formula; space group; case; method; remark; result
ZrCdBr6; P-31c; -; a hybrid's calculation of manganese's light (HSE06 ΔSCF on r2SCAN+U's structure, scaled to measurement); -; Mn²⁺ emission energy 1.908 eV
HgAg2GeSe4; Pmn2_1; -; r2SCAN+rVV10; -; "density 6.42 g/cc; energy above the convex hull of competing phases 15 meV atom⁻¹; cohesive energy (E_coh) 2.97 eV atom⁻¹"
GaMnV6; R-3m; -; r2SCAN meta-GGA; -; bulk modulus B_0 127 GPa
Be2Sr3O5; P2_1/c; -; G₀W₀@r2SCAN (with r2SCAN's spin-orbit coupling added); -; "calculated direct QP gap (G₀W₀+SOC) 6.66 eV; smallest vertical gap minus band gap by single-shot GW including spin-orbit effects 0.12 eV"
Ca4AsCl5; C2/m; -; r2SCAN+U ΔSCF, scaled to measurement; -; estimated E_abs (Ce³⁺, lowest 4f→5d) 2.55 eV
IrPS; P2_13; -; r2SCAN meta-GGA; -; bulk modulus B_0 204 GPa
BiLiO2; Ibam; scheme: MBD-FI, parts: layers; HSE06+TS (on r2SCAN+rVV10's structures); unreliable with an alkali metal; E_exf (HSE06+TS) 39.4 meV/Å^2
HfGd2B4(001) surface; C2/m; -; r2SCAN meta-GGA; on (001), next to Gd; "E_a(N2(g) dissociative adsorption, r2SCAN) 0.01 eV; DFT-r2SCAN reaction barrier for N2 dissociation from the adsorbed molecular precursor 1.59 eV; r2SCAN saddle-point energy for N2 dissociation 0.007 eV; DFT-r2SCAN energy of side-by-side N2 dissociation products -2.71 eV"
ZnSmCsTe3; Cmcm; -; r2SCAN+rVV10; -; heat of formation -1.3 eV atom⁻¹
Al16ZnSr7Si16O64; P1; -; DFT-LDA; -; cell volume per atom 13 A^3/atom
CaY2O2; I4/mmm; -; r2SCAN+rVV10; -; net magnetic moment μ 0.0 μ_B/atom
SbAsSe3; Pnma; Se on the Sb site (Se_Sb); the study of a defect in HSE06 (with r2SCAN+rVV10's lattice and size correction); -; "HSE06 donor charge transition level below the conduction band minimum 0.56 eV; acceptor transition level of the defect above the valence band maximum (HSE06) 0.43 eV; HSE06 energy separation between the deepest defect level and the nearest band edge 0.43 eV"